{"compound": "Mg,W-codoped polar orthorhombic Hf0.5Zr0.5O2 (Pca2₁) with 3.12% Mg and 3.12% W on the cation sites", "system": "stress-free, one quasi-random Hf15Zr15MgWO64 cell", "method": "r2SCAN+rVV10", "remark": "not checked against measurements", "cell parameter a [Å]": 5.245, "unit-cell parameter b [Å]": 5.030, "unit-cell dimension along the c axis [Å]": 5.058}
{"compound": "SrTiO3–CaTiO3 perovskite superlattice with (110) orientation", "system": "1 and 1 cation planes in turn, stress-free, space group P42mc, pseudocubic axes a ≤ b", "method": "r2SCAN+rVV10", "remark": "not checked against measurements", "lattice parameter along the a axis [Å]": 3.845, "b lattice parameter [Å]": 3.845, "length of lattice vector c [Å]": 3.901, "volume per formula unit [Å³]": 57.69, "average inter-octahedral bond angle at the shared anions [deg]": 159.6}
{"compound": "perovskite SrTiO3 with 1 Al and 1 Nb both substituting for Ti per 4 formula units", "system": "lowest arrangement found, stress-free, space group P4/m, pseudocubic axes a ≤ b ≤ c", "method": "PBEsol", "remark": "not checked against measurements", "lattice parameter along the a axis [Å]": 3.869, "b lattice parameter [Å]": 3.869, "length of lattice vector c [Å]": 3.915, "volume per formula unit [Å³]": 58.60, "average inter-octahedral bond angle at the shared anions [deg]": 172.0}
{"compound": "rutile TiO2 with 2 Al for Ti and 1 O vacancy in 16 formula units", "system": "lowest arrangement found, (110) film clamped to the lattice of SnO2, space group P1, the ideal rutile cell's axes a ≤ b", "method": "PBEsol", "remark": "not checked against measurements; the rutile cell can't hold a distortion that may lower it; for one orientation of the dopants", "lattice parameter along the a axis [Å]": 4.545, "b lattice parameter [Å]": 4.594, "length of lattice vector c [Å]": 3.212, "volume per formula unit [Å³]": 33.45, "largest departure of a unit-cell angle from 90° [deg]": 3.9}
{"compound": "tetragonal YPd2Si2", "space_group": "I4/mmm", "method": "r2SCAN", "unit-cell edge length a [Å]": 4.135, "length of lattice vector c [Å]": 9.926, "experiment": "a = 4.128, c = 9.857 Å (powder, X-ray diffraction)"}
{"compound": "rutile-phase TiO2 containing 2 Al in place of Ti and 1 vacant O site per 16 formula units", "system": "lowest arrangement found, (110) film at +2% biaxial strain, space group Cm, the ideal rutile cell's axes a ≤ b", "method": "LDA", "remark": "not checked against measurements; the rutile cell can't hold a distortion that may lower it; for one orientation of the dopants", "lattice parameter along the a axis [Å]": 4.556, "b lattice parameter [Å]": 4.556, "length of lattice vector c [Å]": 2.971, "volume per formula unit [Å³]": 30.83, "largest departure of a unit-cell angle from 90° [deg]": 0.7}
{"compound": "polar orthorhombic (Pca21) HfO2 with Al on 12.5% of the cation sites, Ge on 6.25% of the cation sites and compensating vacancies on 3.12% of the O sites", "system": "stress-free, one quasi-random Hf26Al4Ge2O62 cell", "method": "PBEsol", "remark": "not checked against measurements; the polar phase is strongly distorted", "cell parameter a [Å]": 5.213, "unit-cell parameter b [Å]": 4.982, "unit-cell dimension along the c axis [Å]": 4.991}
{"compound": "polar orthorhombic (Pca21) Hf0.5Zr0.5O2 with La on 6.25% of the cation sites and compensating vacancies on 1.56% of the O sites", "system": "(111) film at 0% biaxial strain, one quasi-random Hf15Zr15La2O63 cell", "method": "LDA", "remark": "not checked against measurements", "cell parameter a [Å]": 5.220, "unit-cell parameter b [Å]": 5.024, "unit-cell dimension along the c axis [Å]": 5.065}
{"compound": "layered hexagonal (held flat) AlN with Mg on 25% of the cation sites and Ta on 12.5% of the cation sites", "system": "clamped to the wurtzite phase's (0001) plane at +1% biaxial strain, one quasi-random Al30Mg12Ta6N48 cell", "method": "LDA", "remark": "not checked against measurements", "cell parameter a [Å]": 3.233, "unit-cell dimension along the c axis [Å]": 4.364}
{"compound": "orthorhombic Ba2MgIr4Ge4", "space_group": "Cmcm", "system": "axes b < a < c", "method": "r2SCAN", "unit-cell edge length a [Å]": 11.134, "b-axis lattice constant [Å]": 7.136, "length of lattice vector c [Å]": 11.591}
{"compound": "wurtzite Al0.75Sc0.25N with Mg on 8.33% of the cation sites and Si on 8.33% of the cation sites", "system": "stress-free, one quasi-random Al28Sc12Si4Mg4N48 cell", "method": "r2SCAN+rVV10", "remark": "not checked against measurements", "cell parameter a [Å]": 3.230, "unit-cell dimension along the c axis [Å]": 4.987}
{"compound": "anatase cell of 16 TiO2 units with 2 Sc and 1 W occupying Ti positions", "system": "lowest arrangement found, stress-free, space group P-4m2, the ideal anatase cell's axes a ≤ b", "method": "LDA", "remark": "not checked against measurements; functionals give different space groups", "lattice parameter along the a axis [Å]": 3.769, "b lattice parameter [Å]": 3.769, "length of lattice vector c [Å]": 9.583, "volume per formula unit [Å³]": 34.02}